Calculated properties

With HSE06, we obtain for LiNbO3-type zinc metatitanate [R3c] a calculated bandgap energy of 4.6 eV. As measured, ZnTiO3 (R-3) has a band gap of 3.1 eV.

Calculations on calcium scandium hafnium oxide (CaSc2HfO6) [P4/mmm] with r2SCAN yield a mean atomic volume of 12 Å³/atom.

Calculations on zircon (ZrSiO4) (ε_biax = +2% in the (110) plane) with PBEsol yield a mean atomic volume of 11 Å³/atom. In experiments on unstrained ZrSiO4 (I41/amd), the volume is 10.91 Å³/atom (diffraction).

With HISS, we obtain for niobium titanium vanadium oxide (Nb2TiVO8) [Cmmm] a maximum local spin moment of 1.667 Bohr magnetons.

Calculations on the Au-Sn compound Au5Sn [R32] (ε_biax = +3% in the (0001) plane) with PBEsol yield a mean atomic volume of 18 Å³/atom. When unstrained Au5Sn (R32) is measured, the volume is 17.88 Å³/atom (diffraction).

Calculations on indium chromium oxide (InCrO2) [C2/m] (ε_biax = +1.5% in the (010) plane) with r2SCAN yield a calculated bandgap energy of 0.0 eV.

With HSE06, we obtain for Mn3Pb3Se5Te [P3m1] a calculated bandgap energy of 0.9 eV.

With SevenNet-0 (machine-learned potential), we obtain for tin monocarbide [P6_3mc] (+1.6% [11-20] uniaxial strain) a mean atomic volume of 17 Å³/atom.

Calculations on the Cr-W-Re compound Cr3W6Re2 [C2/m] with rVV10 yield a density of states N(E) averaged over approximately E_F ± 0.4 eV of 0.876 states/eV per atom.

With PBEsol, we obtain for Ni3Fe [I4/mmm] a mean atomic volume of 11 Å³/atom. When Ni3Fe (Pm-3m) is measured, the volume is 11.14 Å³/atom (diffraction).

Calculations on gold indium tin antimonide (Au4In3Sn2Sb) [P3m1] with SevenNet-l3i5 (machine-learned potential) (remark: without LO-TO splitting) yield a highest phonon wavenumber at q = 0 (without LO–TO splitting) of 118 cm^-1.

Calculations on C6H5FN2 [P-1] with HSE06+D3(BJ) yield a calculated minimum direct band gap of 4.611 eV.

Calculations on CoCu4Al5 [C2/m] with HISS yield a density of states N(E) averaged over approximately E_F ± 0.2 eV of 0.227 states/eV per atom.

Calculations on Y5ZrZn6 [Immm] with r2SCAN+D3(BJ) (remark: doubtful: it includes the strain energy of another functional's geometry) yield a formation energy from the elements of -0.4 eV atom⁻¹.

With TASK, we obtain for C8H6N2O2Te4 [P-1] (external pressure of 8 GPa) a density of states N(E) averaged over approximately E_F ± 0.4 eV of 0.034 states/eV per atom.

With PBEsol, we obtain for Cu3AsS3Se [Cm] a density of states N(E) averaged over approximately E_F ± 0.4 eV of 0.324 states/eV per atom.

Calculations on zirconium titanium silicide (Zr2TiSi2) [P4/mbm] with r2SCAN yield a density of states N(E) averaged over approximately E_F ± 0.2 eV of 0.927 states/eV per atom.

With r2SCAN, we obtain for CoPdNi3 [Imm2] (+1.2% uniaxial strain along [001]) a magnetization M of 0.9 Bohr magnetons per atom.

With PBEsol, we obtain for Cd2SeTe [P-4m2] (+3% uniaxial strain along [100]) an electron band mass of 0.04 m0.

Calculations on Sn2Cs2STe2 [C2/m] with PBEsol yield a calculated bandgap energy of 0.2 eV.

Calculations on MoTaSi3C5 [P3m1] with r2SCAN+rVV10 (remark: doubtful: the average over energy may be far from the value at the Fermi level itself, and can even change the other way) yield a density of states N(E) averaged over approximately E_F ± 0.2 eV of 0.296 states/eV per atom.

Calculations on CuMnO2 [P-1] (+1% biaxial strain in the (001) plane) with PBEsol yield a mean atomic volume of 11 Å³/atom. In experiments on unstrained CuMnO2 (C2/m), the volume is 11.38 Å³/atom (diffraction).

With r2SCAN+D3(BJ), we obtain for Cr2S3Se [P3m1] (ε_biax = +1% in the (0001) plane) a (0001) out-of-plane strain of -0.769 %.

Calculations on Cu3Au-type Ir3Sc (external pressure of 2 GPa) with PET-OMAD-S (machine-learned potential) yield a longitudinal wave velocity of the polycrystalline aggregate of 4.866 km s⁻¹, an aggregate shear-wave velocity V_S of 2.628 km s⁻¹ and a Debye temperature from elastic constants of 356.9 K.

Calculations on Al2SSe2 [I4_1md] with SevenNet-0 (machine-learned potential) yield a B_0 of 25 GPa.

With HSE06@PBE, we obtain for SnSi2O6 [C222] (ε_biax = +2.4% in the (001) plane) a calculated bandgap energy of 5.2 eV.

With PBEsol, we obtain for the Fe-Pd compound FePd7 [Fm-3m] (ε_biax = +1.5% in the (110) plane) a density of 11.44 g/cm³, an average distance from each atom to its closest neighbor of 2.689 Å, a minimum first-shell distance around Fe of 2.689 Å, a longest center-to-vertex distance in the Fe coordination polyhedron of 2.765 Å and a (110) out-of-plane strain of -1.280 %.

Calculations on mercury gallium oxide (Hg3Ga2O6) [R-3c] with HSEsol yield a calculated bandgap energy of 3.2 eV.

With HSE06, we obtain for strontium gold silicide (SrAuSi2) [Cmcm] a calculated bandgap energy of 0.0 eV.

With r2SCAN, we obtain for the Co-Pt-Ni compound Co2Pt2Ni3 [R-3m] (-1.2% [1-100] uniaxial strain) a mean atomic volume of 12 Å³/atom.

Calculations on AuPF6 [F-43m] with PBEsol yield a formation energy from the elements of -2.0 eV atom⁻¹.

With PET-OMAD-S (machine-learned potential), we obtain for the Nb-Zr-Al compound NbZrAl4 [F-43m] an isotropic shear modulus μ (Hill approximation) of 84.61 GPa, an isotropic Young's modulus in the Voigt–Reuss–Hill (VRH) scheme of 204.6 GPa, an elastic constant C11 of 232.8 GPa, an elastic constant C12 of 59.44 GPa, an elastic constant C44 of 83.26 GPa and a Poisson's ratio from the Hill-averaged bulk and shear moduli of 0.209.